{"compound": "rhombohedral Sb", "measured": "volume = 30.21 Å³/atom (299 K, diffraction)", "method": "PBE+D3", "atomic volume [Å³/atom]": 30.8}
{"compound": "LaRu3As2", "space_group": "P6/mmm", "system": "+1.6% biaxial strain in the (0001) plane", "method": "PBEsol", "atomic volume [Å³/atom]": 17.4}
{"compound": "cubic KBiTi2O6", "space_group": "Fm-3m", "system": "under an applied pressure of 6 GPa", "method": "PBE", "atomic volume [Å³/atom]": 11.7}
{"compound": "trigonal ordered Ge0.625Si0.375", "space_group": "P3m1", "system": "biaxially strained by +1.5% in the (0001) plane", "method": "PET-MAD-S 1.6 (machine-learned potential)", "atomic volume [Å³/atom]": 22.2}
{"compound": "trigonal LiAu2", "space_group": "P-3m1", "method": "PET-OMAD-S (machine-learned potential)", "atomic volume [Å³/atom]": 15.7}
{"compound": "rutile RuO2", "system": "biaxially strained by +1.2% in the (001) plane", "measured": "unstrained RuO2 (P42/mnm): volume = 10.45 Å³/atom (diffraction)", "method": "MACE-MPA-0 (machine-learned potential)", "atomic volume [Å³/atom]": 11.1}
{"compound": "NiAs-type BiRh", "space_group": "P63/mmc", "measured": "volume = 20.55 Å³/atom (diffraction)", "method": "PBEsol", "atomic volume [Å³/atom]": 21.2}
{"compound": "rhombohedral ordered Si0.75Ge0.25O2", "space_group": "R-3", "system": "biaxially strained by +1.5% in the (0001) plane", "method": "rigid-ion Morse (force field)", "atomic volume [Å³/atom]": 8.3}